Simulation summary

TiV2RuN4 (P-3m1) by rev-vdW-DF2 → density of electronic states g(E) within roughly 0.2 eV on either side of the Fermi level 0.470 states/eV per atom
Nb2B (R3m) by HSE06 → density of electronic states g(E) within roughly 0.2 eV on either side of the Fermi level 0.504 states/eV per atom
Cu2Ag2Zn (I4/mmm), on the lattice of Pd2Ag2Zn by optB86b-vdW → density of electronic states g(E) within roughly 0.2 eV on either side of the Fermi level 0.297 states/eV per atom
gupeiite (Fe3Si), -2.4% uniaxial strain along [001] by LDA (VWN) → density of electronic states g(E) within roughly 0.2 eV on either side of the Fermi level 0.942 states/eV per atom, average Fermi velocity 2.155 10⁵ m/s, spin polarization P close to the Fermi level 5.36 %, largest single-site spin moment (m_max) 2.482 Bohr magnetons; vs expt.: unstrained Fe3Si (DO3 ordered, Fm-3m): ordered moment = 1.35 μB (for Fe, polarized neutron diffraction)
MgSc3Pt2 (P4/mmm) by optB88-vdW → density of electronic states g(E) within roughly 0.2 eV on either side of the Fermi level 0.760 states/eV per atom
LaPt2In2B (P4/mmm) by LDA → density of electronic states g(E) within roughly 0.2 eV on either side of the Fermi level 0.640 states/eV per atom
TiNbSi (I4mm) by PBEsol → density of electronic states g(E) within roughly 0.2 eV on either side of the Fermi level 0.872 states/eV per atom, average Fermi velocity 2.833 10⁵ m/s, arithmetic mean of the Voigt and Reuss shear moduli 82.26 GPa, Young's modulus (Voigt–Reuss–Hill average) 212.3 GPa, ħω_p (directional average) 3.704 eV, intraband plasma energy for polarisation parallel to the basal plane 3.337 eV
Hf2NbC3 (P-3m1), +1.6% uniaxial strain along [0001] by HSE06 → density of electronic states g(E) within roughly 0.2 eV on either side of the Fermi level 0.204 states/eV per atom, energy difference ΔE with respect to the unstrained lattice 4.691 meV/atom, applied uniaxial stress (σ > 0 for tension) 7.822 GPa
V3Pd2 (I4/mmm), on the lattice of V3Au2 by r2SCAN+SOC → density of electronic states g(E) within roughly 0.2 eV on either side of the Fermi level 0.909 states/eV per atom
In2BC2 (I4/mmm) by HSE12 → density of electronic states g(E) within roughly 0.2 eV on either side of the Fermi level 0.100 states/eV per atom, arithmetic mean of the Voigt and Reuss shear moduli 66.22 GPa, Young's modulus (Voigt–Reuss–Hill average) 168.5 GPa, single-crystal elastic constant C11 222.1 GPa, single-crystal elastic constant C12 67.95 GPa, single-crystal elastic constant C13 37.57 GPa
Co2AlSi (Fm-3m), +0.8% biaxial strain in the (110) plane by r2SCAN → density of electronic states g(E) within roughly 0.2 eV on either side of the Fermi level 0.255 states/eV per atom, average Fermi velocity 7.112 10⁵ m/s, spin polarization P close to the Fermi level 53.76 %, largest single-site spin moment (m_max) 0.745 Bohr magnetons, energy difference ΔE with respect to the unstrained lattice 1.816 meV/atom, average of the two in-plane principal stresses (tension taken as positive) 3.297 GPa
Ta4FeCo (I422), +3% shear strain between [110] and [001] by r2SCAN → density of electronic states g(E) within roughly 0.2 eV on either side of the Fermi level 0.938 states/eV per atom, energy difference ΔE with respect to the unstrained lattice 2.843 meV/atom, shear stress 2.002 GPa
PdCoO2 delafossite by revTPSS → density of electronic states g(E) within roughly 0.2 eV on either side of the Fermi level 0.156 states/eV per atom, average Fermi velocity 5.415 10⁵ m/s
Cr2Co (Fd-3m), -1% biaxial strain in the (111) plane by WC (remark: doubtful: the average over energy may be far from the value at the Fermi level itself, and can even change the other way) → density of electronic states g(E) within roughly 0.2 eV on either side of the Fermi level 1.074 states/eV per atom
MoNiGa (Imma) by PBEsol → density of electronic states g(E) within roughly 0.2 eV on either side of the Fermi level 0.560 states/eV per atom, arithmetic mean of the Voigt and Reuss shear moduli 114.6 GPa, Young's modulus (Voigt–Reuss–Hill average) 294.9 GPa, ħω_p (directional average) 3.482 eV, ⟨ρλ⟩ (orientational average) 14.45 10⁻¹⁶ Ω m², ν (Hill average) 0.286
Ti3MoSi2 (Cmmm) by SCAN → density of electronic states g(E) within roughly 0.2 eV on either side of the Fermi level 0.803 states/eV per atom